GGA-PBE predicts that tetragonal Ni₃BGe (space group I4/mcm, #140) has a lattice constant a of 5.287 Å and a lattice constant c of 7.987 Å.
revPBE predicts that trigonal Sn₆CuAu₂Pd₃ (space group P3̄m1, #164) has a density of states within about 0.4 eV of the Fermi level of 0.411 states/eV per atom.
GGA-PBEsol gives IrRhNiAl3 (space group P3m1) a volume of 12.9 Å³ per atom.
rev-vdW-DF2 gives trigonal Sn₄Si₄C₅Ge₃ (space group P3m1, #156) (-1.2% biaxial strain parallel to (0001)) a lattice constant a of 3.406 Å, a lattice constant c of 27.02 Å, a density of 5.293 g/cm³, a mean distance to the nearest neighbour of 2.096 Å, a shortest distance from Sn to its first shell of neighbours of 2.136 Å and a longest distance from Sn to its first shell of neighbours of 2.435 Å.
r²SCAN gives rhombohedral InAuO₂ (space group R3̄m, #166) (under uniaxial strain of -1% in the [112̄0] direction) a lattice constant a of 3.324 Å, a lattice constant c of 18.62 Å, a density of 9.676 g/cm³, a mean distance to the nearest neighbour of 2.084 Å, a shortest distance from In to its first shell of neighbours of 2.179 Å and a longest distance from In to its first shell of neighbours of 2.190 Å.
PET-MAD-S 1.6 (machine-learned potential) predicts that an atomically thin sheet of NiO₂ (both in-plane lattice constants changed by +3%) (remark: without LO-TO splitting) has a highest zone-center phonon frequency of 639 cm⁻¹.
LDA gives hexagonal MoTaS₄ (space group P6̄m2, #187) (-2.4% biaxial strain parallel to (0001)) a density of states within about 0.2 eV of the Fermi level of 0.393 states/eV per atom.
LDA predicts that Li2TaNbO6 (space group R3) (+0.75% shear strain between [11-20] and [0001]) has a mean electron effective mass of 1.21 electron masses.
revPBE gives rhombohedral FePd (space group R3̄m, #166) a net magnetic moment of 1.58 μB per atom. As measured, FePd (alloy, Fm-3m) has a saturation moment per atom of 1.685 μB (magnetic induction).
GGA-PBEsol gives tetragonal Al₂CuNi (space group P4/mmm, #123) a lowest optical phonon at the zone centre (negative if imaginary) of 89.23 cm⁻¹.
GGA-PBEsol predicts that cubic NiSe₂ (space group Pa3̄, #205) ((111) biaxial strain, ε∥ = +3%, ε⊥ = 0) has a density of states within about 0.4 eV of the Fermi level of 0.655 states/eV per atom, an energy relative to the unstrained cell of 21.73 meV/atom and a mean in-plane stress, positive in tension of 6.309 GPa.
PET-OMat-S (machine-learned potential) gives rhombohedral TbLuTe₂ (space group R3̄m, #166) a bulk modulus of 62 GPa.
HSE06@PBE gives an atomically thin sheet of BiSbSeTe₂ (both in-plane lattice constants changed by +0.5%) a calculated band gap of 1.18 eV.
SevenNet-l3i5 (machine-learned potential) gives trigonal Hf₃Ta₃C₂N (space group P3, #143) a formation energy of -0.76 eV per atom.
EAM (force field) gives hcp Ni (space group P6₃/mmc, #194) an energy relative to the bcc structure of -91.56 meV/atom.
GW (G0W0 from PBE) predicts that cubic SnK₂Cl₆ (space group Fm3̄m, #225) (under uniaxial strain of +1.2% in the [110] direction) has a calculated band gap of 4.68 eV.
GGA-PBEsol gives orthorhombic WNbNaO₆ (space group Imma, #74) a calculated smallest direct gap of 3.087 eV.
HSE06@PBE gives rhombohedral ordered Cd₀.₅Zn₀.₅S (space group R3m, #160) a calculated band gap of 2.21 eV.
LDA gives trigonal NbTaTiC₃ (space group P3m1, #156) (+2.25% biaxial strain parallel to (101̄0)) a volume of 10.8 Å³ per atom.
GGA-PBE gives Mg2SSe (space group P-4m2) (+2.4% biaxial strain in the (001) plane) a lowest optical phonon at the zone centre (negative if imaginary) of 108.6 cm⁻¹, a mean electronic relative permittivity of 4.362, a long-wavelength refractive index (mean over directions) of 2.089 and a birefringence (extraordinary less ordinary index) of -0.005.
MACE-MPA-0 (machine-learned potential) gives double perovskite TaAlSr₂O₆ (space group Fm3̄m, #225) a volume of 12.1 Å³ per atom.
PET-OMAD-S (machine-learned potential) predicts that monoclinic NbTiN₂ (space group C2/m, #12) (under uniaxial strain of -0.8% in the [100] direction) has a volume of 9.9 Å³ per atom.
HSE06@PBE gives monoclinic Hf₂ZrN₄ (space group Pm, #6) a calculated band gap of 3.37 eV.
LAK predicts that tetragonal TiRuSr₂O₆ (space group P4/mmm, #123) (under an applied pressure of 8 GPa) (remark: doubtful) has a volume of 11.9 Å³ per atom.